Computed values

TiRhZn (C2/c) was studied in r2SCAN, where its density equals 8.299 g/cm³, its mean distance to the nearest neighbour equals 2.570 Å, its lattice constant a equals 4.605 Å, its lattice constant b equals 8.424 Å, its lattice constant c equals 4.586 Å and its β of the conventional cell equals 103.5 °.

LaSI (lanthanum sulfide iodide) (R3̄m) was studied in r2SCAN+D3(BJ), where its density equals 4.684 g/cm³, its mean distance to the nearest neighbour equals 3.013 Å, its lattice constant a equals 4.716 Å and its mean distance from the La site to its 4 nearest neighbours equals 2.842 Å. As measured, LaSI (orthorhombic, Pbca) has a density of 5.18 g/cm³ (X-ray density).

Within r2SCAN, LiIBr2 (R-3m) is found to have a density of 3.868 g/cm³, a mean distance to the nearest neighbour of 2.742 Å, a lattice constant a of 4.224 Å, a lattice constant c of 24.48 Å and a mean distance from the Li site to its 6 nearest neighbours of 2.789 Å.

Within PBEsol, CuSnBi (F-43m) is found to have a density of 9.137 g/cm³, a mean distance to the nearest neighbour of 2.848 Å, a lattice constant a of 6.576 Å and a mean distance from the Cu site to its 8 nearest neighbours of 2.848 Å.

Within HSE06, YTaO₄ (yttrium tantalate) (P4/nbm) is found to have a density of 7.652 g/cm³, a mean distance to the nearest neighbour of 1.962 Å, a lattice constant a of 5.341 Å, a lattice constant c of 5.078 Å and a mean distance from the Y site to its 6 nearest neighbours of 2.348 Å. In experiments on YTaO4 (phase not stated), the density is 7.5 g/cm³ (Nb-activated phosphor).

Au1 Zn1 (R3̄m) (SL with (m, n) = (4, 4)) was studied in r2SCAN, where its density equals 13.54 g/cm³, its mean distance to the nearest neighbour equals 2.730 Å, its lattice constant a equals 2.875 Å, its lattice constant c equals 53.93 Å, its mean distance from Au to its 12 nearest neighbours equals 2.894 Å and its mean distance from Zn to its 12 nearest neighbours equals 2.776 Å.

Within r2SCAN, Cd2 Na2 S1 Se2 (C2/m) is found to have a density of 4.082 g/cm³, a mean distance to the nearest neighbour of 2.656 Å, a lattice constant a of 13.80 Å, a lattice constant b of 4.199 Å, a lattice constant c of 7.155 Å and a β of the conventional cell of 115.3 °.

Within r2SCAN, Heusler TiFe2Sn (Fm-3m) (remark: doubtful: the run may have ended in a false, metastable or unconverged electronic or spin state) is found to have a density of 8.601 g/cm³, a mean distance to the nearest neighbour of 2.594 Å, a lattice constant a of 5.990 Å and a mean distance from the Fe site to its 8 nearest neighbours of 2.594 Å. Experiment gives TiFe2Sn (Fm-3m) a = 6.065 Å (L2_1 full Heusler, 300 K, synchrotron powder XRD).

C4 Hf1 V3 (Pm3̄m) was studied in PBEsol, where its density equals 8.152 g/cm³, its mean distance to the nearest neighbour equals 2.130 Å, its lattice constant a equals 4.259 Å and its mean distance from the Hf site to its 6 nearest neighbours equals 2.130 Å.

Within HSE06, Be1 Cd3 Te4 (P4̄3m) is found to have a density of 5.623 g/cm³, a mean distance to the nearest neighbour of 2.617 Å, a lattice constant a of 6.324 Å and a mean distance from Te to its nearest neighbour of 2.489 Å.

SrFI (P4/nmm) was studied in r2SCAN, where its density equals 4.660 g/cm³, its mean distance to the nearest neighbour equals 2.813 Å, its lattice constant a equals 4.252 Å and its mean distance from the F site to its 12 nearest neighbours equals 3.054 Å. Experimentally, it has a = 4.253 Å.

Li2CdGeS2Te2 (Fmm2) was studied in r2SCAN, where its density equals 4.168 g/cm³, its mean distance to the nearest neighbour equals 2.429 Å, its lattice constant a equals 8.176 Å, its lattice constant b equals 8.625 Å, its lattice constant c equals 11.71 Å and its mean distance from the Li site to its 4 nearest neighbours equals 2.581 Å.

Within r2SCAN, Ca1 Sn1 Zn1 (C2/m) is found to have a density of 5.180 g/cm³, a mean distance to the nearest neighbour of 2.826 Å, a lattice constant a of 10.96 Å, a lattice constant b of 4.615 Å, a lattice constant c of 7.541 Å and a β of the conventional cell of 131.1 °.

Within r2SCAN, ordered Ti₀.₇₅Zr₀.₂₅ (Pmm2) is found to have a density of 5.162 g/cm³, a mean distance to the nearest neighbour of 2.936 Å, a lattice constant a of 3.037 Å, a lattice constant b of 4.764 Å, a lattice constant c of 5.223 Å and a mean distance from the Ti site to its 12 nearest neighbours of 2.987 Å.

Within r2SCAN, Ba6 Ge3 Pb1 Sn2 (C2) is found to have a density of 5.565 g/cm³, a mean distance to the nearest neighbour of 3.197 Å, a lattice constant a of 10.53 Å, a lattice constant b of 12.34 Å, a lattice constant c of 6.958 Å and a β of the conventional cell of 101.1 °.

Within r2SCAN, Al1 Cu1 Zn1 (Ama2) is found to have a density of 6.441 g/cm³, a mean distance to the nearest neighbour of 2.571 Å, a lattice constant a of 4.510 Å, a lattice constant b of 4.528 Å, a lattice constant c of 7.874 Å and a mean distance from the Zn site to its 12 nearest neighbours of 2.671 Å.

Within PBEsol, As3 Hg2 Sb1 Sn2 (C2) is found to have a density of 6.912 g/cm³, a mean distance to the nearest neighbour of 2.652 Å, a lattice constant a of 13.70 Å, a lattice constant b of 6.207 Å, a lattice constant c of 6.220 Å and a β of the conventional cell of 116.5 °.

Within HSE06, Al2 Ca2 Mg1 Se6 (P1) is found to have a density of 3.178 g/cm³, a mean distance to the nearest neighbour of 2.461 Å, a lattice constant a of 7.439 Å, a lattice constant b of 7.547 Å, a lattice constant c of 7.712 Å and a mean distance from Mg to its 4 nearest neighbours of 2.548 Å.

Within HSE06+D3, Hf3 S3 Se2 Te1 (P1) is found to have a density of 6.674 g/cm³, a mean distance to the nearest neighbour of 2.592 Å, a lattice constant a of 6.415 Å, a lattice constant b of 6.418 Å, a lattice constant c of 7.310 Å and a mean distance from Se to its 3 nearest neighbours of 2.663 Å.

C4 Hf1 Mo2 Ta1 (Cmmm) was studied in r2SCAN, where its density equals 11.29 g/cm³, its mean distance to the nearest neighbour equals 2.210 Å, its lattice constant a equals 6.302 Å, its lattice constant b equals 8.897 Å, its lattice constant c equals 3.144 Å and its mean distance from the Mo site to its 6 nearest neighbours equals 2.225 Å.

Li3LaBi2 (P-3m1) was studied in PBEsol, where its density equals 6.754 g/cm³, its mean distance to the nearest neighbour equals 2.908 Å, its lattice constant a equals 4.687 Å, its lattice constant c equals 7.466 Å and its mean distance from the La site to its 14 nearest neighbours equals 3.574 Å. Measurements on Li3LaBi2 (P-3m1) find a = 4.701, c = 7.543 Å (200 K, diffraction).

Within r2SCAN, Br1 F1 Sn1 (P4/nmm) is found to have a density of 5.482 g/cm³, a mean distance to the nearest neighbour of 2.709 Å, a lattice constant a of 4.059 Å, a lattice constant c of 7.999 Å and a mean distance from the Sn site to its 4 nearest neighbours of 2.498 Å.

HfAgGa (P-6m2) was studied in r2SCAN, where its density equals 11.06 g/cm³, its mean distance to the nearest neighbour equals 2.722 Å, its lattice constant a equals 4.468 Å, its lattice constant c equals 3.092 Å and its mean distance from the Ag site to its 3 nearest neighbours equals 2.580 Å.

Within PBEsol, Cd1 Cu4 O5 (I4̄m2) is found to have a density of 6.236 g/cm³, a mean distance to the nearest neighbour of 1.955 Å, a lattice constant a of 3.274 Å, a lattice constant c of 22.19 Å and a mean distance from the Cu site to its 4 nearest neighbours of 1.933 Å.

Ag₂O (silver oxide) (Pnma) was studied in r2SCAN, where its density equals 8.901 g/cm³, its mean distance to the nearest neighbour equals 2.311 Å, its lattice constant a equals 6.984 Å, its lattice constant b equals 3.075 Å, its lattice constant c equals 8.051 Å and its mean distance from the Ag site to its first shell of neighbours equals 2.453 Å. Experimentally, Ag2O (Pn-3m) has a density of 7.1 g/cm³ (293 to 298 K).

Within r2SCAN, AgGaS₂ (silver gallium sulfide) (R3̄m) is found to have a density of 4.920 g/cm³, a mean distance to the nearest neighbour of 2.378 Å, a lattice constant a of 3.586 Å, a lattice constant c of 21.97 Å and a shortest distance from Ag to another atom of 2.354 Å. In experiments on AgGaS2 (chalcopyrite, I-42d), the density is 4.72 g/cm³ (X-ray).

Al5 Sb3 Se3 (Pmm2) was studied in r2SCAN, where its density equals 3.914 g/cm³, its mean distance to the nearest neighbour equals 2.472 Å, its lattice constant a equals 4.167 Å, its lattice constant b equals 12.47 Å, its lattice constant c equals 6.020 Å and its mean distance from the Sb site to its 4 nearest neighbours equals 2.645 Å.

ordered In₂.₅Ga₀.₅Te₂ (C2/m) was studied in r2SCAN, where its density equals 6.392 g/cm³, its mean distance to the nearest neighbour equals 3.056 Å, its lattice constant a equals 18.54 Å, its lattice constant b equals 4.334 Å, its lattice constant c equals 7.534 Å and its β of the conventional cell equals 97.73 °.

Within r2SCAN, Ge2 Hg1 Pd1 Y1 (I4̄m2) is found to have a density of 9.110 g/cm³, a mean distance to the nearest neighbour of 2.655 Å, a lattice constant a of 4.226 Å, a lattice constant c of 11.05 Å and a mean distance from the Hg site to its 4 nearest neighbours of 2.627 Å.

Within r2SCAN, In3 Pb2 Sb3 Sn1 (R3) is found to have a density of 7.540 g/cm³, a mean distance to the nearest neighbour of 3.031 Å, a lattice constant a of 7.591 Å, a lattice constant c of 16.46 Å, a mean distance from Sn to its 6 nearest neighbours of 3.107 Å and a mean distance from Pb to its 6 nearest neighbours of 3.205 Å.

Within rVV10, P1 S2 Te1 (P1) is found to have a density of 3.173 g/cm³, a mean distance to the nearest neighbour of 2.242 Å, a lattice constant a of 4.762 Å, a lattice constant b of 6.078 Å, a lattice constant c of 8.803 Å and a mean distance from the P site to its 3 nearest neighbours of 2.180 Å.

Mn5CoPt2 (I4/mmm) was studied in PBEsol (remark: doubtful), where its density equals 12.62 g/cm³, its mean distance to the nearest neighbour equals 2.552 Å, its lattice constant a equals 5.105 Å, its lattice constant c equals 7.310 Å, its mean distance from Co to its 12 nearest neighbours equals 2.563 Å and its mean distance from Mn to its 12 nearest neighbours equals 2.563 Å.